Calculated properties

Ti$_8$Ta$_2$Rh (space group P-1), $\mathrm{Nb_{Ti}}$ (next to 1 Rh, 1 Ta and 9 Ti), 1 out of 24
functional: r2SCAN meta-GGA
substitutional energy: 0.16 eV

TiSn2S2Se4 (space group C2/m)
functional: r2SCAN+D3(BJ)
ΔE$_f$: -0.72 eV atom⁻¹

cubic perovskite BaFeO$_3$
functional: HSE06 hybrid DFT
net magnetization: 0.80 Bohr magnetons per atom
measured: saturation moment per atom = 0.7 μB (cubic perovskite, powder, in a saturating field, magnetisation)

K$_2$MnF$_5$ (space group P4/mmm)
functional: HSE06 hybrid DFT
remark: not the ground state
bulk modulus B: 23 GPa

(11-20)-oriented Ga$_2$BP$_3$ surface (space group P3m1), 3.6 Å thick film
functional: r2SCAN meta-GGA
surface energy per unit area: 0.53 J/m²

(100)-oriented Ca$_5$LaN$_4$ surface (space group C2/m), 15.2 Å thick film
functional: DFT (PBEsol)
N(E) within ~0.2 eV of E$_F$: 0.349 states/eV per atom

Au$_3$In$_4$Sb$_2$ (space group P3m1), $\mathrm{Ni_{Au}}$ (next to 7 In and 1 Sb), 1 out of 12
functional: DFT-LDA
N(E) within ~0.4 eV of E$_F$: 0.361 states/eV per atom

Al8P7As (space group Amm2), Hg substituting for Al (site 6 of 6), 1 in 16
functional: PET-OMat-S+D3(BJ) (machine-learned potential)
substitutional energy: 2.12 eV